Calculated properties

[vdW-DF-C09] ordered Mg0.5Cd0.25Zn0.25Se [Cm]: volume = 26.2 Å³ per atom
[PBEsol] CaMg2Se3 [P-3m1]: volume = 21.8 Å³ per atom
[rev-vdW-DF2] TeSe2 [R-3m], uniaxial strain ε = +1% along [1-100]: volume = 28.0 Å³ per atom
[HISS+SOC] Cu2Ni2AgAuIn4 [Cm]: volume = 17.4 Å³ per atom
[PET-OMat-S+D3(BJ) (machine-learned potential)] CaAuP [Cmcm]: volume = 20.1 Å³ per atom [experiment: CaAuP (P63/mmc): volume = 20.47 Å³/atom (diffraction)]
[HSE06] Li2InGaSe4 [I-4]: volume = 24.9 Å³ per atom
[PET-OMat-S (machine-learned potential)] Sr2MgSe3 [P-3m1]: volume = 27.6 Å³ per atom
[rVV10] PdSeO3 [P21/m], -2.4% biaxial strain in the (001) plane: volume = 15.3 Å³ per atom [experiment: unstrained PdSeO3 (P21/m): volume = 15.14 Å³/atom (193 K, diffraction)]
[HSE06] BaSrAgAuO4 [P-1]: volume = 16.8 Å³ per atom
[LDA] ZrTi2O [Imma] (remark: doubtful: the cells may differ in a second way, such as a distortion that only some of them made, so their differences needn't come from the stated change): volume = 14.1 Å³ per atom [experiment: ZrTi2O (Cmmm): volume = 15.04 Å³/atom (diffraction)]
[PET-OMat-S (machine-learned potential)] CsNaPdH2 [R3m]: volume = 26.8 Å³ per atom
[HSE06] delta-Pd2Al3 [P-3m1], +1% biaxial strain in the (11-20) plane: volume = 16.1 Å³ per atom